Computed values

Crystal, Symmetry, Functional, Volume per atom [Å³/atom], observed
In₂Mg₃Sc₃, P4/mmm, r2SCAN+rVV10, 22.4, -
famatinite (Cu₃SbS₄), -, r2SCAN0, 19.4, volume 19.55 Å³/atom (diffraction)
BeCd₃Te₄, P-43m, HSE06+D3, 30.0, -
perovskite gadolinium nickelate, Pnma, r2SCAN, 10.7, -
InGeSe₃, R-3, r2SCAN, 26.8, -
iron dinitride (FeN₂), Pnnm, r2SCAN, 8.1, -
Sn₃BaO₄, P-62c, r2SCAN, 19.6, -
Hf₆ON₂, P-31m, r2SCAN, 15.3, -
RhCr₃N, Pm-3m, PBEsol, 10.8, -
Mg₁₆S₁₅Br, I-43m, r2SCANh, 23.1, -
Pd₈Fe₃, C2/m, r2SCAN, 14.4, -
Pt₈La₃Sr, R3m, r2SCAN, 19.9, -
InPd₃Mg₂La₃, Ama2, r2SCAN, 24.1, -
Pd₄DySi₃, P4/mmm, r2SCAN, 16.3, -
alpha-LiAlH4, P21/c, HSE06, 11.3, volume 11.47 Å³/atom (diffraction)
Nb₃Sr₂RbO₁₀, P4/mmm, r2SCAN, 14.7, volume 14.48 Å³/atom (diffraction)